PBE0 predicts that Mn2SiO4 (Pnma) has a local spin moment on Mn of 4.26 μB. Measurements on it find an ordered moment of 5 μB (orthorhombic, for Mn, 4.2 K).
vdW-DF-cx gives pyrite-type MnS2 a local spin moment on Mn of 1.04 μB. When it is measured, the ordered moment is 5 μB (for Mn, 4.2 K).
AM05 predicts that half-Heusler MnNiSb has a local spin moment on Mn of 3.52 μB and a local spin moment on Ni of 0.32 μB. Measurements on it find an ordered moment of 3.85 μB (half-Heusler, for Mn, spin moment only, XMCD sum rules) and an ordered moment of 0.19 μB (for Ni, at 15 K, by polarised neutron scattering).
DFT (LDA) gives MnGeAs2 (I-42d, no. 122) a local spin moment on Mn of 3.24 μB.
RPBE gives MnNb2O6 (Pbcn) a local spin moment on Mn of 4.09 μB.
revPBE predicts that MnIrSn (F-43m) has a local spin moment on Mn of 3.61 μB.
PBE+D3 gives MnSiO3 clinopyroxene (remark: D3 may have made this false) a local spin moment on Mn of 4.06 μB.
B3LYP gives Mn3Sn (P63/mmc) a local spin moment on Mn of 4.26 μB. In experiments on it, the ordered moment is 2.54 μB (single crystal, for Mn, single-crystal neutron diffraction at 300 K).
vdW-DF3-opt2 gives L12 Mn3Ir (Pm-3m) a local spin moment on Mn of 2.46 μB. When it is measured, the ordered moment is 2.6 μB (L12 (AuCu3 type), for Mn).
r²SCAN0 gives MnPt (P4/mmm) a local spin moment on Mn of 4.41 μB. In the lab, it shows an ordered moment of 4.3 μB (powder, for Mn, 295 K, neutron diffraction).
rev-vdW-DF2 gives L21 Mn2VAl a local spin moment on Mn of 1.32 μB and a local spin moment on V of 0.66 μB. Experiment gives it an ordered moment of 1.5 μB (L21, for Mn, 298 K, neutron powder diffraction) and an ordered moment of 0.9 μB (for V, by neutron diffraction).
rev-vdW-DF2 gives MnPS3 (C2/m, no. 12) a local spin moment on Mn of 4.13 μB. In the lab, it shows an ordered moment of 4.43 μB (monoclinic layered, antiferromagnetic, for Mn, neutron powder diffraction).
r²SCAN0 predicts that Mn3B4 (Immm) has a local spin moment on Mn of 3.99 μB. Experimentally, it has an ordered moment of 2.92 μB (orthorhombic, for Mn, 4.2 K, Mn I site).
HSEsol gives hausmannite (Mn3O4) a local spin moment on Mn of 4.00 μB. In the lab, it shows an ordered moment of 3.17 μB (hausmannite, for Mn, 29 K, octahedral B' site).
rVV10 predicts that half-Heusler MnPtSn has a local spin moment on Mn of 3.69 μB. Experimentally, MnPtSn (F-43m) has an ordered moment of 3.52 μB (cubic half-Heusler, for Mn, 2 K, powder neutron diffraction).
BLYP gives rutile MnF2 (P42/mnm) a local spin moment on Mn of 4.18 μB. As measured, it has an ordered moment of 5.12 μB (for Mn, neutron powder diffraction).
HSEsol predicts that Mn2Mo3O8 (P63mc) has a local spin moment on Mn of 4.15 μB and a local spin moment on Mo of 0.00 μB. Measurements on Mn2Mo3O8 (P63mc) find an ordered moment of 4.2 μB (for Mn, 2 K, neutron powder diffraction).
HSEsol gives MnAl2O4 spinel (Fd-3m) a local spin moment on Mn of 3.97 μB. In experiments on MnAl2O4 (Fd-3m), the ordered moment is 3.58 μB (spinel, for Mn, 4.2 K, tetrahedral site, inversion 0.042, not corrected for inversion, neutron diffraction).
BEEF-vdW gives K2Mn(SO4)2·2H2O (P-1) a local spin moment on Mn of 4.27 μB.
r²SCAN+D3 gives perovskite RbMnF3 (Pm-3m) a local spin moment on Mn of 4.21 μB.
r²SCAN+U gives mullite-type BiMn2O5 a local spin moment on Mn of 3.31 μB.
DFT-r2SCAN gives crednerite (CuMnO2) a local spin moment on Mn of 3.27 μB. Experiment gives it an ordered moment of 3.03 μB (for Mn, roughly, at 4 K, by neutron diffraction, on a powder).
AM05 gives pyrophanite (MnTiO3) (R-3) a local spin moment on Mn of 3.83 μB. Measurements on it find an ordered moment of 4.55 μB (powder, for Mn, 4.2 K, neutron diffraction).
DFT-HSE06 predicts that Mn5Si3O12 (Ia-3d, no. 230) has a local spin moment on Mn of 4.39 μB.